## Ca1 O4 Te1 in Pbcn, orthorhombic
DFT (r2SCAN) results
computed VBM–CBM gap: 3.2 eV

## Bi2 Se5 Sr2 in Pnma, orthorhombic
hybrid DFT (HSE06) results
computed VBM–CBM gap: 1.4 eV

## Au1 Ru2 Y3 in P4/mmm, tetragonal
hybrid DFT (HSE06) results
computed VBM–CBM gap: 0.0 eV

## Ba3Sm2WO9 in Immm
DD-r2SCANH results
remark: 4f levels left out
computed VBM–CBM gap: 3.8 eV

## Cu2 Ge1 Se1 Te2 in Imm2, orthorhombic
hybrid DFT (HSE06) results
computed VBM–CBM gap: 0.0 eV

## Fe2 Gd3 Ni7 in R-3m, rhombohedral
DFT (r2SCAN) results
computed VBM–CBM gap: 0.0 eV

## pseudobrookite MgTi2O5
hybrid DFT (HSE06) results
computed VBM–CBM gap: 4.5 eV
measured: band gap 3.6 eV (298 K)

## Al1 Fe3 Ga2 Si3 in Cmcm, orthorhombic, NSP calculation
DFT (r2SCAN) results
computed VBM–CBM gap: 0.0 eV

## As2 Be2 Mg1 in P-3m1, trigonal
hybrid DFT (HSE06) results
computed VBM–CBM gap: 1.0 eV

## chalcopyrite-type ZnSiP2
hybrid DFT (HSE06) results
computed VBM–CBM gap: 2.0 eV
measured: band gap 2.1 eV (chalcopyrite, earlier experiments on single crystals)

## orthorhombic perovskite LaGaO3
HSEsol results
computed VBM–CBM gap: 5.7 eV
measured: band gap 4.4 eV

## N2 Nb1 Sc1 in Pnma, orthorhombic
hybrid DFT (HSE06) results
computed VBM–CBM gap: 0.0 eV

## alpha-Cu3V2O8
r2SCAN+U results
computed VBM–CBM gap: 1.1 eV
measured: band gap 2.18 eV (powder, diffuse reflectance)

## β-GaAlO3
DD-r2SCANH with spin-orbit coupling results
computed VBM–CBM gap: 6.8 eV
measured: GaAlO3 (alloy, R-3c): band gap 6.45 eV (film, XPS energy-loss onset)

## As2 Ba1 O6 in C2/c, monoclinic
DFT (r2SCAN) results
computed VBM–CBM gap: 3.9 eV

## C3 Nb1 Zr2 in P-3m1, trigonal
DFT (r2SCAN) results
computed VBM–CBM gap: 0.0 eV

## Ag8 Ga7 O16 Sb1 in R-3m, rhombohedral, NSP calculation
hybrid DFT (HSE06) results
computed VBM–CBM gap: 0.0 eV

## Hf1 Mg1 O3 in R3c, rhombohedral
G0W0 with spin-orbit coupling results
computed VBM–CBM gap: 7.7 eV

## Ga1 Mn1 Nd2 O6 in P2_1/c, monoclinic
DFT (r2SCAN) results
remark: 4f levels left out
computed VBM–CBM gap: 0.9 eV

## Ba1 S8 Zr4 in R-3m, rhombohedral
DFT (r2SCAN) results
computed VBM–CBM gap: 0.0 eV

## Bi11 Cr1 F36 in C2, monoclinic
r2SCAN0 results
computed VBM–CBM gap: 6.7 eV

## B7 Be1 Fe8 Li16 O32 in C2, monoclinic
hybrid DFT (HSE06) results
computed VBM–CBM gap: 1.6 eV

## realgar (As4S4) in P2_1/c, monoclinic
G0W0 with spin-orbit coupling results
computed VBM–CBM gap: 2.7 eV
measured: band gap 2.4 eV (single crystal, photoconductivity threshold)

## Cu3 O4 V1 in I-42m, tetragonal
DFT (r2SCAN) results
computed VBM–CBM gap: 0.4 eV
measured: optical gap 1.17 eV (roughly, at an unstated temperature, by diffuse reflectance, on a powder)